Compound  Space group  Functional  Result  measured
YSF  Pnma, orthorhombic  r2SCAN  yttrium 4d occupation number per atom 1.4; mean energy of the filled yttrium 4d states measured from the valence band edge -3.48 eV; sulfur 3p occupation number per atom 4.8; mean energy of the filled sulfur 3p states measured from the valence band edge -1.27 eV; fluorine 2p occupation number per atom 5.6; mean energy of the filled fluorine 2p states measured from the valence band edge -5.25 eV  -
KFeB4O6F3  P21/c, monoclinic  r2SCAN+U  V/N 10.2 Å3/atom  volume = 10.12 Å³/atom (298 K, diffraction)